Simulation summary

1. ordered Sc0.5Ga0.5N (space group No. 166), biaxially strained by +0.5% in the (0001) plane: PET-OMat-S (machine-learned potential) energy difference ΔE with respect to the unstrained lattice 0.760 meV per atom, average of the two in-plane principal stresses (tension taken as positive) 2.280 GPa
2. ordered GaTe0.5Se0.25S0.25 (space group No. 156): HSEsol theoretical electronic band gap 0.72 eV
3. GeSSe (space group No. 156), cell parameters taken from SnSSe: PBE+D3(BJ) (remark: without LO-TO splitting) highest Γ-point phonon frequency 305 cm-1
4. VN (space group P63/mmc), -2% biaxial strain in the (0001) plane: PET-OMat-S (machine-learned potential) (remark: without LO-TO splitting) highest Γ-point phonon frequency 667 cm-1
5. CoPdNi2Ge4 (space group No. 6): MACE-MPA-0 (machine-learned potential) G_VRH 53.78 GPa, E_Hill 141.5 GPa, Hill-averaged Poisson ratio 0.315, polycrystalline longitudinal sound velocity 4.892 km s⁻¹, transverse wave speed c_T in a polycrystalline solid 2.541 km s⁻¹, elastic Debye temperature θ_D 348.9 K
6. ordered MoS1.5Se0.5 (space group No. 156), -1.5% [1-100] uniaxial strain: DFT (PBE) (remark: doubtful: it includes the strain energy of another functional's geometry) energy difference ΔE with respect to the unstrained lattice 7.070 meV per atom
7. FeNiB2 (space group No. 38): SevenNet-0 (machine-learned potential) formation energy from the elements -0.31 eV/atom
8. cubic AlP: PBE+D3 volume 20.5 Å3/atom
9. Co4GaGe3 (space group No. 26), at 1.5 gigapascals: DFT (PBE) cell length a 3.787 Å, length of lattice vector b 11.20 Å, c lattice constant 4.964 Å, mass per unit volume 8.254 g cm⁻³, average nearest-neighbor distance ⟨d_NN⟩ 2.388 Å, shortest Ga–X distance (X in the first shell) 2.401 Å
10. BaAg2GeS4 (space group I-42m), +1% biaxial strain in the (001) plane: DFT (PBE) volume 24.8 Å3/atom [experiment: unstrained BaAg2GeS4 (I-42m): volume 23.36 Å³/atom (diffraction)]
11. Ba2SrHf3O9 (space group No. 65): DFT (PBEsol) mass per unit volume 8.156 g cm⁻³, average nearest-neighbor distance ⟨d_NN⟩ 2.232 Å, cell length a 5.851 Å, length of lattice vector b 17.53 Å, c lattice constant 4.135 Å, average distance from the Hf site to its 6 nearest neighbors 2.068 Å
12. SnSiO4 (space group P2), +2% biaxial strain in the (001) plane: HSE06@PBE theoretical min. direct gap 4.429 eV
13. InS (space group No. 12), biaxially strained by +1% in the (010) plane: DFT-LDA lowest q = 0 optical phonon frequency ν_opt (minus sign if imaginary) 54.83 cm-1
14. BaPbSn2O6 (space group No. 25), biaxially strained by +1% in the (100) plane: DFT (PBEsol) theoretical electronic band gap 0.41 eV
15. AcN (space group No. 186), biaxially strained by +1.5% in the (0001) plane: PET-OMat-S (machine-learned potential) volume 25.3 Å3/atom
16. trigonal GeSb4Te7: HSE06@PBE (remark: doubtful: the step to a band edge, which was taken from another method's bands, may not hold here) theoretical min. direct gap 0.265 eV
17. TiSe2 (space group No. 164), cell parameters taken from SnSe2: PBE+D3(BJ) (remark: doubtful) density of electronic states g(E) within roughly 0.2 eV on either side of the Fermi level 0.300 states/eV per atom
18. cubic perovskite MgTiO3: WC (remark: doubtful: it includes the strain energy of another functional's geometry) formation energy from the elements -2.61 eV/atom [experiment: MgTiO3 (R-3): formation enthalpy -1572.6 kJ/mol (298.15 K, solution calorimetry)]
19. PdPtSbP (space group No. 156): DFT (PBEsol) density of electronic states g(E) within roughly 0.2 eV on either side of the Fermi level 0.474 states/eV per atom, mean carrier speed at the Fermi energy 5.992 10⁵ m/s
20. Ga2AlSb3 (space group No. 44), +1% [100] uniaxial strain: MACE-MPA-0 (machine-learned potential) lowest q = 0 optical phonon frequency ν_opt (minus sign if imaginary) 60.26 cm-1
21. ordered BaZr0.5Ti0.5O3 (space group No. 99), (110) plane strained biaxially by -3%, remaining dimensions unchanged: PET-OMAD-S (machine-learned potential) energy difference ΔE with respect to the unstrained lattice 28.33 meV per atom, average of the two in-plane principal stresses (tension taken as positive) -12.05 GPa
22. Nb4CoP (space group No. 124): DFT (PBE) cell length a 6.130 Å, c lattice constant 5.011 Å, mass per unit volume 8.140 g cm⁻³, average nearest-neighbor distance ⟨d_NN⟩ 2.565 Å [experiment: a = 6.118, c = 4.996 Å (Nb4CoSi type, X-ray diffraction), density 8.2 g/cm³ (Nb4CoSi type, X-ray density, X-ray diffraction)]
23. 15R-SiC: Vashishta (force field) volume 10.3 Å3/atom [experiment: SiC (P3m1): volume 10.33 Å³/atom (diffraction)]
24. SrTiO3 (space group No. 99): DFT (PBEsol) mass per unit volume 5.147 g cm⁻³, average nearest-neighbor distance ⟨d_NN⟩ 2.081 Å, cell length a 3.894 Å, c lattice constant 3.904 Å, average distance from the Sr site to its 12 nearest neighbors 2.756 Å [experiment: SrTiO3 (Pm-3m): density 5.12 g/cm³ (293 K)]